iron hemiboride (I4/mcm) / PBE / atomic volume 9 Å³ per atom; vs expt.: volume 9.24 Å³/atom (diffraction)
Mg4S2SeTe (P3m1) / GW (G₀W₀@PBE) / computed direct band gap 2.602 eV
cubic perovskite caesium magnesium fluoride / r2SCAN / formation energy from the elements -3.5 eV atom⁻¹
Al4TeSe2S (P3m1), -1.6% uniaxial strain along [1-100] / PBE+D3(BJ) (remark: doubtful: the gap is so narrow that the bands may be inverted) / hole eff. mass (directional harmonic avg.) 0.306 m₀